Relaxed structures from a DFT study of Sn on Se's site in Bi2Se3 (R-3m)

They can include metastable forms and reference structures, such as a clean host or a free molecule. Learned potentials proposed many of the starting structures, and made any amorphous part.

A periodic cell (Bi20Se29Sn, charge +4), relaxed in r2SCAN+rVV10:
50
Lattice="-10.3616 3.5894 0 -4.1447 -4.7858 -9.76 -6.217 -5.9823 9.76" pbc="T T T"
Bi -12.432 -2.453 -7.949
Bi -8.434 -2.301 -7.85
Se -10.385 -3.58 -6.308
Se -12.492 -0.066 -6.254
Se -6.08 -3.602 -6.193
Se -14.506 -3.506 -6.209
Sn -14.416 -1.197 -4.77
Se -16.606 -4.813 -3.475
Se -8.301 -4.826 -3.46
Se -6.187 -1.209 -3.486
Se -12.419 -4.752 -3.441
Se -10.387 -1.256 -3.422
Bi -10.403 -6.072 -1.986
Bi -18.725 -6.034 -2.018
Bi -14.526 -5.984 -1.96
Bi -6.36 -6.058 -1.855
Bi -8.2 -2.403 -1.931
Bi -10.389 1.2 -1.921
Bi -12.273 -2.44 -1.804
Bi -4.157 -2.263 -1.786
Se -8.188 -7.148 -0.094
Se -4.155 -0.107 -0.073
Se -10.355 -10.755 -0.016
Se -12.419 -7.197 0.026
Se -6.248 -3.608 0.015
Se -10.442 -3.522 0.001
Se -8.311 -0.03 0.026
Se -16.526 -7.218 0.086
Se -14.552 -3.638 0.093
Se -12.433 0.013 0.077
Bi -10.402 -8.364 1.88
Bi -16.443 -4.69 1.874
Bi -10.372 -1.32 1.908
Bi -2.079 -1.241 1.895
Bi -12.433 -4.83 2.014
Bi -8.207 -4.818 2.041
Bi -14.468 -1.171 1.989
Bi -6.247 -1.247 1.971
Se -14.555 -6.009 3.519
Se -10.343 -6.01 3.497
Se -6.198 -5.984 3.546
Se -12.429 -2.408 3.519
Se -8.31 -2.42 3.52
Se -4.111 -2.369 3.509
Se -14.556 -3.638 6.226
Se -6.223 -3.621 6.208
Se -8.333 -7.199 6.301
Se -10.386 -3.598 6.26
Bi -12.479 -4.779 7.754
Bi -8.306 -4.785 7.787

A periodic cell (Bi20Se29Sn, charge +4), relaxed in r2SCAN+rVV10 with forces of up to 0.10 eV/Å left:
50
Lattice="-10.3616 3.5894 0 -4.1447 -4.7858 -9.76 -6.217 -5.9823 9.76" pbc="T T T"
Bi -12.295 -2.284 -7.968
Bi -8.28 -2.309 -7.783
Se -14.508 -3.534 -6.583
Se -10.341 -3.497 -6.294
Se -6.218 -3.566 -6.213
Se -12.456 0 -6.225
Sn -14.512 -2.864 -4.089
Se -12.488 -4.661 -3.486
Se -16.47 -4.631 -3.483
Se -6.19 -1.141 -3.507
Se -8.247 -4.789 -3.421
Se -10.373 -1.225 -3.427
Bi -18.773 -6.057 -1.928
Bi -10.314 -6.058 -1.929
Bi -14.473 -5.987 -1.864
Bi -8.209 -2.328 -1.948
Bi -4.144 -2.215 -1.873
Bi -10.392 1.209 -1.926
Bi -6.377 -5.933 -1.65
Bi -12.225 -2.371 -1.669
Se -10.299 -10.669 -0.109
Se -8.299 -7.123 -0.079
Se -4.192 -0.064 -0.126
Se -12.405 -7.159 -0.04
Se -16.551 -7.105 -0.011
Se -10.374 -3.58 -0.015
Se -12.419 0.045 0.049
Se -8.294 0.042 -0.008
Se -14.52 -3.585 0.087
Se -6.242 -3.543 0.079
Bi -10.358 -1.345 1.893
Bi -2.232 -1.11 1.856
Bi -16.536 -4.758 2.013
Bi -12.436 -4.793 1.996
Bi -14.475 -1.168 1.954
Bi -6.287 -1.154 1.963
Bi -10.38 -8.38 2.061
Bi -8.215 -4.775 2.098
Se -10.35 -5.969 3.547
Se -12.419 -2.391 3.508
Se -4.125 -2.298 3.478
Se -14.522 -5.976 3.558
Se -6.18 -5.951 3.568
Se -8.287 -2.364 3.553
Se -14.585 -3.586 6.21
Se -6.212 -3.571 6.222
Se -10.397 -3.521 6.235
Se -8.333 -7.171 6.271
Bi -12.511 -4.704 7.737
Bi -8.328 -4.713 7.729

A periodic cell (Bi20Se29Sn, charge +2), relaxed in r2SCAN+rVV10 with forces of up to 0.11 eV/Å left:
50
Lattice="-10.3616 3.5894 0 -4.1447 -4.7858 -9.76 -6.217 -5.9823 9.76" pbc="T T T"
Bi -8.45 -2.38 -7.968
Bi -12.503 -2.453 -7.831
Se -14.568 -3.604 -6.284
Se -10.391 -3.568 -6.305
Se -6.164 -3.567 -6.237
Se -12.649 -0.107 -6.091
Sn -4.284 -4.634 -4.487
Se -6.252 -1.134 -3.569
Se -16.619 -4.814 -3.471
Se -12.453 -4.773 -3.47
Se -8.262 -4.813 -3.495
Se -10.408 -1.244 -3.465
Bi -4.134 -2.389 -2.226
Bi -18.732 -6.024 -1.999
Bi -10.4 -6.029 -1.974
Bi -6.349 -6.057 -1.887
Bi -14.54 -5.997 -1.942
Bi -8.215 -2.383 -1.947
Bi -10.394 1.218 -1.937
Bi -12.279 -2.454 -1.839
Se -8.206 -7.122 -0.103
Se -10.445 -3.568 -0.121
Se -12.403 -7.132 0.024
Se -6.236 -3.573 -0.041
Se -12.457 0.025 -0.024
Se -8.302 0.019 -0.047
Se -4.165 0.08 0.013
Se -16.596 -7.142 0.085
Se -14.603 -3.627 0.127
Bi -2.121 -1.228 1.829
Bi -10.403 -8.343 1.942
Bi -8.193 -4.733 1.95
Bi -10.386 -1.205 1.901
Bi -6.226 -1.185 1.882
Bi -14.46 -1.124 1.928
Bi -12.43 -4.794 1.999
Bi -16.462 -4.699 1.955
Se -10.326 -5.968 3.48
Se -14.521 -5.936 3.487
Se -6.191 -5.877 3.496
Se -8.285 -2.355 3.467
Se -12.426 -2.326 3.495
Se -4.142 -2.327 3.47
Se -8.264 -7.096 6.212
Se -14.536 -3.612 6.24
Se -6.248 -3.622 6.238
Se -10.381 -3.562 6.257
Bi -12.455 -4.777 7.805
Bi -8.333 -4.774 7.837
Se -6.223 -5.969 9.737

A periodic cell (Bi20Se29Sn, charge +2), relaxed in r2SCAN+rVV10 with forces of up to 0.11 eV/Å left:
50
Lattice="-10.3616 3.5894 0 -4.1447 -4.7858 -9.76 -6.217 -5.9823 9.76" pbc="T T T"
Bi -8.477 -2.37 -7.977
Bi -12.502 -2.415 -7.806
Se -6.222 -3.478 -6.382
Se -14.58 -3.571 -6.271
Se -10.341 -3.538 -6.281
Se -12.611 -0.1 -6.097
Sn -4.932 -4.836 -4.423
Se -7.902 -4.785 -3.474
Se -6.173 -1.164 -3.513
Se -12.43 -4.771 -3.444
Se -16.57 -4.741 -3.39
Se -10.348 -1.261 -3.433
Bi -4.135 -2.523 -2.109
Bi -18.694 -6.03 -1.994
Bi -10.407 -6.076 -1.942
Bi -14.515 -5.995 -1.91
Bi -8.156 -2.384 -1.927
Bi -10.356 1.192 -1.911
Bi -12.255 -2.447 -1.811
Bi -6.275 -6.079 -1.586
Se -12.291 -7.113 -0.064
Se -10.4 -3.568 -0.084
Se -20.7 -7.164 -0.018
Se -8.243 -7.158 -0.002
Se -12.427 -0.005 0.026
Se -8.276 -0.001 0.005
Se -4.161 0.057 -0.003
Se -16.629 -7.119 0.077
Se -6.19 -3.567 0.051
Se -14.526 -3.677 0.211
Bi -2.123 -1.237 1.785
Bi -10.338 -1.225 1.926
Bi -6.21 -1.184 1.94
Bi -10.295 -8.361 1.97
Bi -12.403 -4.806 2.036
Bi -8.196 -4.752 2.049
Bi -14.443 -1.178 1.998
Bi -16.514 -4.788 2.085
Se -14.487 -5.99 3.532
Se -10.286 -5.993 3.54
Se -12.377 -2.363 3.536
Se -8.259 -2.348 3.53
Se -4.099 -2.326 3.489
Se -6.183 -5.913 3.571
Se -6.238 -3.638 6.25
Se -8.281 -7.208 6.267
Se -14.517 -3.621 6.251
Se -10.37 -3.568 6.275
Bi -12.43 -4.782 7.818
Bi -8.328 -4.822 7.828

A periodic cell (Bi20Se29Sn, charge +1, atomic moments summing to 0.7 μB), relaxed in r2SCAN+rVV10 with forces of up to 0.10 eV/Å left:
50
Lattice="-10.3616 3.5894 0 -4.1447 -4.7858 -9.76 -6.217 -5.9823 9.76" pbc="T T T"
Se -14.502 -1.205 -9.736
Bi -12.474 -2.44 -7.77
Bi -8.371 -2.404 -7.848
Se -6.275 -3.571 -6.267
Se -14.558 -3.555 -6.205
Se -10.375 -3.601 -6.241
Se -12.681 -0.131 -5.994
Sn -14.397 -1.322 -4.224
Se -12.446 -4.892 -3.506
Se -10.27 -1.227 -3.5
Se -6.253 -1.2 -3.456
Se -16.614 -4.809 -3.434
Se -8.336 -4.791 -3.424
Bi -12.406 -2.391 -2.223
Bi -4.177 -2.432 -2.04
Bi -18.698 -6.026 -1.919
Bi -14.553 -6.008 -1.877
Bi -10.433 -6.004 -1.892
Bi -6.371 -6.007 -1.878
Bi -10.395 1.191 -1.875
Bi -8.278 -2.395 -1.836
Se -8.187 -7.148 -0.051
Se -16.624 -7.186 0.046
Se -6.196 -3.621 0.035
Se -4.173 -0.056 -0.01
Se -12.432 -0.022 0.034
Se -12.43 -7.184 0.055
Se -14.571 -3.65 0.136
Se -10.303 -3.615 0.114
Se -8.304 0.019 0.058
Bi -16.441 -4.7 1.929
Bi -10.385 -1.288 1.918
Bi -2.126 -1.252 1.861
Bi -10.44 -8.419 2.041
Bi -12.385 -4.815 1.988
Bi -8.283 -4.774 1.968
Bi -14.479 -1.184 1.992
Bi -6.238 -1.23 1.961
Se -14.495 -5.998 3.494
Se -10.348 -6.016 3.549
Se -6.145 -5.981 3.537
Se -12.404 -2.402 3.532
Se -8.291 -2.403 3.525
Se -4.135 -2.363 3.524
Se -8.298 -7.17 6.305
Se -14.539 -3.621 6.293
Se -10.385 -3.595 6.314
Se -6.25 -3.601 6.31
Bi -12.468 -4.779 7.86
Bi -8.324 -4.788 7.874

A periodic cell (Bi20Se29Sn, charge +1, atomic moments summing to 0.7 μB), relaxed in r2SCAN+rVV10 with forces of up to 0.13 eV/Å left:
50
Lattice="-10.3616 3.5894 0 -4.1447 -4.7858 -9.76 -6.217 -5.9823 9.76" pbc="T T T"
Se -14.486 -1.205 -9.751
Bi -8.368 -2.403 -7.878
Bi -12.471 -2.456 -7.785
Se -14.537 -3.632 -6.281
Se -10.366 -3.598 -6.263
Se -6.189 -3.61 -6.212
Se -12.645 -0.137 -6.02
Sn -14.434 -1.09 -4.204
Se -12.444 -4.839 -3.494
Se -10.336 -1.251 -3.477
Se -6.268 -1.139 -3.514
Se -16.593 -4.827 -3.447
Se -8.273 -4.806 -3.445
Bi -4.143 -2.366 -2.206
Bi -12.422 -2.395 -2.138
Bi -18.698 -6.02 -1.954
Bi -6.334 -6.05 -1.854
Bi -14.543 -6.006 -1.89
Bi -10.403 -5.983 -1.901
Bi -8.245 -2.415 -1.865
Bi -10.381 1.206 -1.886
Se -8.194 -7.144 -0.084
Se -10.366 -3.603 -0.02
Se -6.185 -3.593 -0.016
Se -12.435 -0.008 -0.002
Se -8.275 0.019 0.011
Se -16.568 -7.162 0.093
Se -12.39 -7.156 0.067
Se -4.14 0.084 0.063
Se -14.593 -3.65 0.155
Bi -8.246 -4.729 1.898
Bi -2.095 -1.256 1.852
Bi -10.387 -1.234 1.883
Bi -6.202 -1.21 1.932
Bi -10.424 -8.405 2.044
Bi -12.388 -4.794 1.99
Bi -16.438 -4.704 1.989
Bi -14.463 -1.167 1.96
Se -10.313 -5.982 3.508
Se -14.483 -5.911 3.521
Se -6.165 -5.895 3.502
Se -12.393 -2.353 3.51
Se -8.274 -2.383 3.475
Se -4.114 -2.35 3.502
Se -8.236 -7.104 6.249
Se -14.52 -3.623 6.291
Se -10.365 -3.582 6.309
Se -6.228 -3.607 6.288
Bi -12.449 -4.78 7.864
Bi -8.291 -4.761 7.865

A periodic cell (Bi38Se56Sn, charge +1, atomic moments summing to 0.7 μB), relaxed in r2SCAN+rVV10:
95
Lattice="-4.1447 9.5717 -9.76 -14.5063 3.5894 0 -4.1447 11.9646 9.76" pbc="T T T"
Se -4.151 9.58 -9.744
Bi -16.601 11.886 -7.853
Bi -12.474 11.971 -7.818
Bi -8.353 11.96 -7.836
Se -4.165 7.18 -6.271
Se -6.216 10.747 -6.272
Se -14.522 10.769 -6.295
Se -10.381 10.769 -6.278
Se -12.395 14.4 -6.29
Se -8.276 14.357 -6.286
Se -16.739 14.274 -6.128
Sn -3.938 9.708 -4.186
Se -10.372 5.962 -3.454
Se -16.546 9.482 -3.496
Se -12.463 9.566 -3.472
Se -14.438 13.155 -3.496
Se -10.366 13.161 -3.46
Se -6.266 13.244 -3.514
Se -16.55 16.842 -3.496
Se -12.446 16.763 -3.466
Se -8.298 16.776 -3.475
Se -6.269 5.956 -3.433
Se -8.331 9.539 -3.435
Bi -16.545 11.936 -2.16
Bi -18.655 15.617 -2.159
Bi -8.334 4.702 -1.933
Bi -12.446 4.773 -1.902
Bi -4.149 4.783 -1.898
Bi -6.37 8.292 -1.864
Bi -14.499 8.353 -1.886
Bi -10.45 8.373 -1.935
Bi -12.412 11.966 -1.895
Bi -8.289 11.975 -1.907
Bi -14.512 15.564 -1.896
Bi -10.364 15.57 -1.94
Bi -6.225 15.588 -1.924
Bi -12.43 19.149 -1.931
Bi -16.579 19.194 -1.9
Bi -8.298 19.157 -1.925
Se -6.207 10.753 -0.052
Se -10.374 3.612 0.044
Se -6.206 3.59 0.021
Se -2.082 3.583 0.019
Se -12.418 7.15 0.039
Se -8.292 7.173 -0.005
Se -4.153 7.186 -0.026
Se -14.475 10.74 0.023
Se -10.337 10.759 -0.01
Se -16.579 14.357 -0.038
Se -12.434 14.361 -0.019
Se -8.298 14.376 -0.009
Se -10.362 17.949 0.003
Se -18.662 17.991 -0.005
Se -14.503 17.953 -0.016
Se -12.438 21.546 0.011
Se -20.738 21.558 0.026
Se -16.581 21.569 0.022
Bi -14.58 5.995 1.913
Bi -6.135 6.003 1.933
Bi -16.583 9.597 1.905
Bi -12.469 9.591 1.902
Bi -8.242 9.64 1.934
Bi -4.128 9.583 1.874
Bi -10.394 13.141 1.927
Bi -6.208 13.147 1.882
Bi -14.546 13.165 1.867
Bi -16.6 16.718 1.857
Bi -12.464 16.741 1.92
Bi -8.315 16.691 1.92
Bi -18.647 20.286 1.91
Bi -14.543 20.332 1.937
Bi -10.397 20.313 1.897
Bi -10.285 6.041 1.978
Se -16.584 11.983 3.449
Se -14.531 15.549 3.438
Se -6.225 15.513 3.447
Se -18.65 15.552 3.435
Se -14.522 8.39 3.455
Se -10.302 8.398 3.456
Se -6.179 8.402 3.456
Se -12.443 11.972 3.456
Se -8.275 11.991 3.467
Se -10.377 15.536 3.464
Se -16.578 19.12 3.462
Se -12.446 19.133 3.465
Se -14.513 10.806 6.3
Se -10.362 10.786 6.301
Se -6.217 10.776 6.284
Se -12.446 14.329 6.288
Se -16.582 14.36 6.301
Se -8.291 14.362 6.309
Se -18.645 17.94 6.309
Bi -6.21 13.155 7.841
Bi -14.519 13.169 7.858
Bi -10.345 13.16 7.851

A periodic cell (Bi38Se56Sn, charge +3, atomic moments summing to 0.6 μB), relaxed in r2SCAN+rVV10:
95
Lattice="-4.1447 9.5717 -9.76 -14.5063 3.5894 0 -4.1447 11.9646 9.76" pbc="T T T"
Bi -16.559 11.919 -7.971
Bi -8.446 12.015 -7.917
Bi -12.486 11.941 -7.819
Se -4.151 7.225 -6.311
Se -14.549 10.73 -6.317
Se -6.157 10.734 -6.295
Se -10.39 10.777 -6.3
Se -8.306 14.341 -6.254
Se -12.479 14.377 -6.295
Se -16.625 14.33 -6.237
Sn -4.18 9.563 -4.868
Se -10.357 5.984 -3.478
Se -12.452 9.586 -3.483
Se -10.345 13.165 -3.464
Se -12.448 16.751 -3.464
Se -8.3 16.752 -3.47
Se -6.23 6.011 -3.421
Se -16.593 9.619 -3.43
Se -8.27 9.566 -3.413
Se -14.518 13.136 -3.409
Se -6.189 13.142 -3.427
Se -16.603 16.757 -3.426
Bi -8.324 4.757 -1.995
Bi -14.517 8.367 -1.952
Bi -10.416 8.412 -1.959
Bi -6.214 15.558 -1.953
Bi -8.3 19.16 -1.954
Bi -4.144 4.813 -1.917
Bi -12.384 11.987 -1.909
Bi -8.269 11.959 -1.9
Bi -18.607 15.578 -1.864
Bi -14.496 15.566 -1.895
Bi -10.367 15.555 -1.939
Bi -12.445 19.144 -1.934
Bi -16.569 19.167 -1.906
Bi -6.296 8.343 -1.765
Bi -16.484 11.969 -1.785
Se -14.593 10.813 -0.053
Se -10.376 3.608 0.01
Se -2.076 3.59 0.029
Se -12.447 7.189 0.001
Se -8.274 7.196 -0.011
Se -4.173 7.174 0.048
Se -10.363 10.758 0.006
Se -6.228 10.756 0.033
Se -16.576 14.364 0.046
Se -12.441 14.352 0.007
Se -8.293 14.381 0.044
Se -18.657 17.862 -0.041
Se -10.364 17.948 0.007
Se -14.514 17.951 0.006
Se -20.737 21.544 0.003
Se -16.596 21.55 0.002
Se -12.442 21.554 0.01
Se -6.209 3.59 0.066
Bi -14.524 6.047 1.796
Bi -10.442 20.296 1.795
Bi -10.29 6.018 1.883
Bi -10.398 13.145 1.931
Bi -8.313 16.617 1.866
Bi -12.458 16.743 1.922
Bi -18.663 20.311 1.92
Bi -14.549 20.334 1.921
Bi -6.187 6.013 2.007
Bi -16.615 9.58 1.971
Bi -12.428 9.573 1.961
Bi -8.269 9.639 1.981
Bi -4.142 9.575 1.976
Bi -6.214 13.137 1.971
Bi -14.522 13.187 1.971
Bi -16.577 16.745 1.959
Se -12.438 19.154 3.441
Se -14.512 8.369 3.45
Se -10.378 8.368 3.457
Se -6.224 8.406 3.524
Se -16.575 11.969 3.51
Se -12.442 11.961 3.492
Se -8.305 11.989 3.512
Se -10.367 15.539 3.46
Se -6.226 15.54 3.464
Se -18.642 15.559 3.508
Se -14.5 15.565 3.505
Se -16.592 19.149 3.484
Se -14.515 10.773 6.293
Se -10.373 10.78 6.291
Se -6.237 10.779 6.284
Se -12.44 14.348 6.272
Se -16.585 14.358 6.279
Se -8.306 14.382 6.304
Se -18.664 17.951 6.273
Bi -14.516 13.15 7.828
Bi -10.368 13.167 7.822
Bi -6.226 13.17 7.815
Bi -16.605 16.741 7.813
Se -18.651 15.566 9.741

A periodic cell (Bi38Se56Sn, charge -2), relaxed in r2SCAN+rVV10:
95
Lattice="-4.1447 9.5717 -9.76 -14.5063 3.5894 0 -4.1447 11.9646 9.76" pbc="T T T"
Bi -16.553 11.966 -7.83
Bi -12.46 11.973 -7.816
Bi -8.308 11.973 -7.839
Se -4.161 7.152 -6.273
Se -14.513 10.797 -6.269
Se -10.377 10.771 -6.28
Se -6.246 10.766 -6.277
Se -16.582 14.363 -6.281
Se -12.408 14.363 -6.282
Se -8.297 14.366 -6.308
Sn -4.149 9.569 -4.106
Se -6.225 5.941 -3.53
Se -10.371 5.98 -3.487
Se -16.574 9.531 -3.531
Se -12.436 9.571 -3.484
Se -8.326 9.574 -3.527
Se -14.471 13.178 -3.535
Se -10.37 13.152 -3.481
Se -6.252 13.178 -3.532
Se -12.419 16.75 -3.494
Se -8.275 16.744 -3.484
Se -16.54 16.768 -3.538
Bi -16.669 12.013 -2.155
Bi -18.654 15.451 -2.153
Bi -6.131 8.425 -2.147
Bi -14.522 15.542 -1.951
Bi -12.428 4.795 -1.923
Bi -8.27 4.802 -1.923
Bi -4.145 4.803 -1.945
Bi -14.513 8.396 -1.925
Bi -10.34 8.378 -1.927
Bi -12.458 11.964 -1.934
Bi -8.276 11.955 -1.934
Bi -10.361 15.547 -1.942
Bi -6.205 15.531 -1.933
Bi -16.585 19.121 -1.939
Bi -12.429 19.137 -1.939
Bi -8.282 19.141 -1.925
Se -10.383 3.576 -0.003
Se -6.23 3.589 -0.031
Se -2.081 3.579 -0.014
Se -12.446 7.162 0.008
Se -8.327 7.154 0.011
Se -4.133 7.158 -0.011
Se -14.452 10.732 0.041
Se -10.357 10.757 -0.007
Se -6.219 10.768 -0.017
Se -8.29 14.332 -0.025
Se -16.552 14.368 -0.007
Se -12.428 14.36 -0.011
Se -14.499 17.947 -0.011
Se -10.366 17.945 -0.007
Se -18.648 18.006 0.037
Se -20.73 21.541 0
Se -16.581 21.54 -0.003
Se -12.436 21.529 -0.008
Se -8.309 21.526 -0.004
Bi -14.486 5.995 1.926
Bi -10.309 6.03 1.916
Bi -6.21 6.001 1.869
Bi -16.593 9.585 1.875
Bi -12.464 9.581 1.923
Bi -8.281 9.559 1.882
Bi -4.154 9.56 1.858
Bi -14.535 13.146 1.871
Bi -10.371 13.132 1.932
Bi -6.211 13.121 1.868
Bi -16.601 16.719 1.872
Bi -12.449 16.732 1.925
Bi -8.284 16.723 1.925
Bi -18.659 20.282 1.907
Bi -14.532 20.333 1.931
Bi -10.371 20.33 1.921
Se -6.19 8.374 3.449
Se -16.592 11.965 3.449
Se -18.652 15.532 3.449
Se -14.519 8.364 3.485
Se -10.321 8.378 3.484
Se -12.434 11.968 3.485
Se -8.278 11.952 3.461
Se -14.522 15.539 3.457
Se -10.369 15.533 3.474
Se -6.232 15.527 3.473
Se -16.579 19.134 3.482
Se -12.452 19.132 3.478
Se -14.504 10.762 6.267
Se -10.366 10.759 6.271
Se -6.208 10.764 6.267
Se -8.293 14.348 6.271
Se -16.576 14.357 6.276
Se -12.44 14.355 6.278
Se -18.65 17.954 6.278
Bi -14.501 13.161 7.84
Bi -10.364 13.156 7.826
Bi -6.216 13.162 7.826

A periodic cell (Bi38Se56Sn), relaxed in r2SCAN+rVV10:
95
Lattice="-4.1447 9.5717 -9.76 -14.5063 3.5894 0 -4.1447 11.9646 9.76" pbc="T T T"
Se -4.184 9.566 -9.735
Bi -16.635 11.906 -7.778
Bi -12.494 11.985 -7.802
Bi -8.366 11.976 -7.821
Se -10.4 10.777 -6.258
Se -12.378 14.403 -6.276
Se -8.282 14.371 -6.286
Se -4.198 7.138 -6.239
Se -6.284 10.746 -6.237
Se -14.533 10.805 -6.241
Se -16.929 14.185 -6.022
Sn -3.993 9.666 -3.947
Se -6.289 5.893 -3.552
Se -10.404 5.959 -3.465
Se -16.547 9.505 -3.53
Se -12.449 9.556 -3.475
Se -8.406 9.557 -3.549
Se -14.399 13.183 -3.538
Se -10.35 13.158 -3.478
Se -6.254 13.223 -3.528
Se -12.417 16.766 -3.491
Se -8.282 16.764 -3.485
Se -16.517 16.852 -3.536
Bi -6.236 8.368 -2.32
Bi -16.488 11.953 -2.142
Bi -18.613 15.644 -2.134
Bi -8.352 4.74 -1.913
Bi -12.47 4.77 -1.893
Bi -4.15 4.798 -1.916
Bi -14.511 8.353 -1.904
Bi -10.434 8.352 -1.907
Bi -12.401 11.969 -1.917
Bi -8.269 11.951 -1.904
Bi -14.493 15.569 -1.923
Bi -10.357 15.558 -1.944
Bi -6.221 15.573 -1.927
Bi -12.428 19.146 -1.932
Bi -8.302 19.148 -1.915
Bi -16.574 19.189 -1.917
Se -4.153 7.186 -0.059
Se -6.212 10.75 -0.057
Se -10.395 3.587 0.033
Se -6.219 3.599 -0.004
Se -2.109 3.581 -0.007
Se -12.455 7.149 0.041
Se -10.34 10.755 0
Se -8.299 14.343 -0.017
Se -16.56 14.367 -0.043
Se -12.432 14.363 -0.018
Se -10.375 17.944 0.011
Se -14.501 17.952 -0.005
Se -12.451 21.536 0.014
Se -20.75 21.55 0.038
Se -16.593 21.566 0.034
Se -8.385 7.125 0.09
Se -14.438 10.725 0.051
Se -18.653 18.033 0.05
Bi -4.135 9.575 1.839
Bi -6.153 6.017 1.902
Bi -10.237 6.08 1.937
Bi -16.6 9.605 1.864
Bi -12.472 9.568 1.938
Bi -8.241 9.614 1.919
Bi -10.386 13.122 1.949
Bi -6.199 13.118 1.862
Bi -14.537 13.16 1.885
Bi -16.599 16.722 1.884
Bi -12.464 16.732 1.937
Bi -18.671 20.294 1.943
Bi -14.557 20.337 1.95
Bi -10.417 20.308 1.915
Bi -14.599 5.973 1.988
Bi -8.308 16.68 1.951
Se -16.596 11.975 3.445
Se -18.654 15.529 3.446
Se -14.545 8.381 3.49
Se -10.286 8.399 3.491
Se -6.166 8.399 3.457
Se -12.452 11.966 3.491
Se -8.273 11.977 3.481
Se -14.533 15.542 3.472
Se -10.384 15.521 3.496
Se -6.243 15.508 3.486
Se -16.591 19.121 3.496
Se -12.473 19.124 3.491
Se -14.512 10.791 6.283
Se -10.363 10.783 6.277
Se -6.214 10.767 6.268
Se -12.464 14.347 6.289
Se -16.591 14.355 6.292
Se -8.305 14.353 6.282
Se -18.659 17.934 6.288
Bi -10.363 13.166 7.841
Bi -6.234 13.15 7.833
Bi -14.531 13.165 7.867

A periodic cell (Bi38Se56Sn, charge +2), relaxed in r2SCAN+rVV10:
95
Lattice="-4.1447 9.5717 -9.76 -14.5063 3.5894 0 -4.1447 11.9646 9.76" pbc="T T T"
Se -4.154 9.569 -9.721
Bi -8.458 12.027 -7.884
Bi -16.62 11.885 -7.778
Bi -12.511 11.956 -7.76
Se -12.425 14.432 -6.258
Se -8.308 14.387 -6.256
Se -4.179 7.125 -6.226
Se -6.193 10.712 -6.203
Se -14.541 10.757 -6.216
Se -10.39 10.779 -6.246
Se -16.828 14.197 -6.061
Sn -4.384 9.994 -4.362
Se -6.251 5.844 -3.517
Se -10.37 5.93 -3.477
Se -16.56 9.53 -3.474
Se -12.423 9.535 -3.513
Se -8.3 9.522 -3.519
Se -14.504 13.161 -3.48
Se -10.33 13.176 -3.522
Se -6.241 13.252 -3.527
Se -12.43 16.783 -3.496
Se -8.285 16.776 -3.492
Se -16.51 16.904 -3.549
Bi -6.131 8.284 -2.232
Bi -18.581 15.709 -2.171
Bi -14.486 8.298 -1.976
Bi -10.379 8.367 -1.951
Bi -12.376 11.986 -1.994
Bi -10.359 15.552 -1.965
Bi -8.372 4.73 -1.937
Bi -4.116 4.749 -1.923
Bi -8.254 11.95 -1.907
Bi -14.486 15.569 -1.926
Bi -6.221 15.602 -1.913
Bi -12.435 19.143 -1.921
Bi -8.298 19.14 -1.926
Bi -16.565 19.211 -1.898
Bi -16.441 11.879 -1.827
Se -6.222 10.742 -0.064
Se -14.58 10.799 -0.118
Se -10.37 10.766 -0.054
Se -16.589 14.358 -0.06
Se -12.449 14.352 -0.051
Se -2.066 3.564 0.035
Se -12.45 7.166 0.026
Se -4.17 7.176 -0.049
Se -8.303 14.345 -0.026
Se -10.37 17.938 0.022
Se -18.653 17.998 0.018
Se -14.505 17.955 0.011
Se -20.742 21.537 0.045
Se -10.38 3.598 0.059
Se -6.191 3.58 0.088
Se -8.337 7.146 0.05
Se -12.436 21.545 0.052
Se -16.583 21.576 0.068
Bi -14.519 5.997 1.892
Bi -10.225 6.072 1.865
Bi -16.628 9.582 1.927
Bi -4.142 9.59 1.871
Bi -8.225 9.655 1.863
Bi -10.38 13.142 1.927
Bi -6.198 13.131 1.868
Bi -14.545 13.197 1.908
Bi -16.595 16.74 1.913
Bi -12.459 16.722 1.929
Bi -10.39 20.239 1.906
Bi -6.195 6.046 1.977
Bi -12.397 9.563 1.985
Bi -8.295 16.662 1.957
Bi -18.666 20.289 1.952
Bi -14.536 20.325 1.959
Se -14.522 8.405 3.464
Se -10.347 8.43 3.465
Se -6.214 8.447 3.477
Se -16.6 11.985 3.458
Se -12.46 11.973 3.473
Se -8.289 11.983 3.46
Se -18.66 15.536 3.458
Se -14.532 15.535 3.486
Se -10.382 15.509 3.493
Se -6.234 15.5 3.497
Se -16.588 19.099 3.506
Se -12.445 19.096 3.496
Se -14.505 10.803 6.292
Se -10.356 10.797 6.285
Se -6.218 10.762 6.279
Se -16.579 14.342 6.293
Se -12.45 14.331 6.3
Se -8.289 14.326 6.292
Se -18.649 17.884 6.262
Bi -6.221 13.125 7.849
Bi -10.355 13.145 7.852
Bi -14.523 13.151 7.872
Bi -16.607 16.706 7.862
